At the r2SCAN+SOC level, SnGe3Si in Cm shows a density of electronic states g(E) within roughly 0.4 eV on either side of the Fermi level of 0.041 states/eV per atom.
According to DFT (r2SCAN), CdGePAs in Cc has a volume of 24 A^3/atom.
According to HISS, a (100)-oriented TiPt$_3$ surface in I4/mmm (3.9 Å film) has a calculated E$_g$ of 0.0 eV.
At the SG4 level, a (100)-oriented ordered In$_{0.5}$Al$_{0.5}$As$_{0.5}$Sb$_{0.5}$ surface in Pmn2$_1$ (19.5 Å film) shows a CBM depth below vacuum of 3.9 eV.
According to DFT (r2SCAN), a neutral Mg vacancy (site 3 of 3) in Sr2Mg4SnGe3 in P-4m2 (30-atom cell) has a density of electronic states g(E) within roughly 0.4 eV on either side of the Fermi level of 0.296 states/eV per atom.
According to DFT-PBEsol, tin-site gallium (Ga$_{Sn}$) (site 4 of 5) in ordered Sn$_{0.4375}$Ge$_{0.125}$Si$_{0.4375}$ in P2 (1 in 14) has an energy of substitution of 0.0 eV.
According to DFT (r2SCAN), the (101) surface of W3MoCr2 in P4/mmm (8.7 Å film) (remark: doubtful: a missing or small moment may come from starting with too little spin, or none) has a surface energy γ of 3.8 J m-2.
According to hybrid DFT (HSE06), a (001)-oriented Ta$_8$Au surface in I4/mmm (6.8 Å film) (remark: doubtful: it includes the strain energy of another functional's geometry) has a surface energy γ of 2.9 J m-2.
According to TM, a (100)-oriented Ga$_2$Sn$_2$Bi surface in I4/mmm (7.7 Å film) (remark: doubtful: it includes the strain energy of another functional's geometry) has a surface energy γ of 0.6 J m-2.
At the DFT (r2SCAN) level, a (001)-oriented Hf$_2$CrN$_3$ surface in I4/mmm (19.7 Å film) shows a mean nearest-neighbour (NN) spacing of 2.117 Å, a separation of the film's two opposite outermost atomic planes of 17.57 Å and a shortest interatomic contact of 2.016 Å.
According to DFT-PBEsol, ScAsTe in Pnma has a ΔH$_f$ of -1.1 eV atom⁻¹.
At the PBEsol+DMFT level, BaMnRhP2 in I-4m2 shows a largest persistent d-electron local moment in the paramagnet of 0.598 μB, a max. d-shell μ$_{inst}$ of 2.061 μB and a mass enhancement m*/m of 1.469.
At the DFT (r2SCAN) level, B substituting for Si (site 3 of 4) in SiO2 in P21/c (1 in 16) shows an energy of substitution of 4.7 eV.
According to rVV10, As$_2$OS$_2$ in P1 has a ΔH$_f$ of -0.6 eV atom⁻¹.
At the DFT (r2SCAN) level, the (010) surface of PbCd3S4 in Cm (4.2 Å film) (remark: doubtful: this method may have relaxed the cell to another structure than the given one) shows a surface energy γ of 0.3 J m-2.
According to PBEsol+DMFT, ordered Cr$_2$In$_{0.5}$Al$_{0.5}$C in P$\bar{6}$m2 has a largest persistent d-electron local moment in the paramagnet of 0.403 μB and a max. d-shell μ$_{inst}$ of 1.971 μB.
At the DFT (r2SCAN) level, a (100)-oriented Y$_5$CS$_5$ surface in C2/m (11.5 Å film) shows a mean nearest-neighbour (NN) spacing of 2.598 Å, a separation of the film's two opposite outermost atomic planes of 9.981 Å and a shortest interatomic contact of 2.380 Å.
At the hybrid DFT (HSE06) level, Be$_3$CdZn$_3$S$_7$ in R3m shows a calculated width of the largest electronic gap close to E$_F$ of 2.982 eV and a calculated highest occupied to lowest unoccupied eigenvalue gap of 2.982 eV.
At the DFT (r2SCAN) level, Sn substituting for Sb in CoZnSb in F-43m (1 in 8) shows a unit-cell parameter a of 5.848 Å, an average distance from the dopant site to its 4 nearest neighbors of 2.577 Å and a relative change in mean atomic volume of 0.133 %.
As measured, Cu3PSe4 (Pmn21) has a = 7.697, b = 6.661, c = 6.381 Å (enargite, orthorhombic, powder XRD with Rietveld refinement, on the paper's own axes). At the DFT (r2SCAN) level, enargite-type copper selenophosphate shows a unit-cell parameter a of 7.675 Å, a cell length b of 6.668 Å and a unit-cell parameter c of 6.377 Å.
According to DFT (r2SCAN), indium-site tin (Sn$_{In}$) (site 3 of 5) in In$_5$GaP$_2$Sb$_4$ in P1 (1 in 10) has an energy of substitution of 0.9 eV.
At the DFT (r2SCAN) level, Li$_5$CaZn$_5$Sn in Cm (remark: doubtful: the cell and its end members may not have kept one structure) shows a mixing enthalpy with respect to Immm Ca$_6$Zn$_5$Sn and Immm Li$_6$Zn$_5$Sn of 38.69 meV/atom.
At the r2SCAN+rVV10 level, aluminum-site indium (In$_{Al}$) in CaAl$_2$B$_2$O$_7$ in R32 (1 in 8) (remark: doubtful: it includes the strain energy of another functional's geometry) shows an energy of substitution of 4.8 eV.
According to PET-MAD-S 1.6 (machine-learned potential), LaScAgGa in F$\bar{4}$3m has a ΔH$_f$ of -0.4 eV atom⁻¹.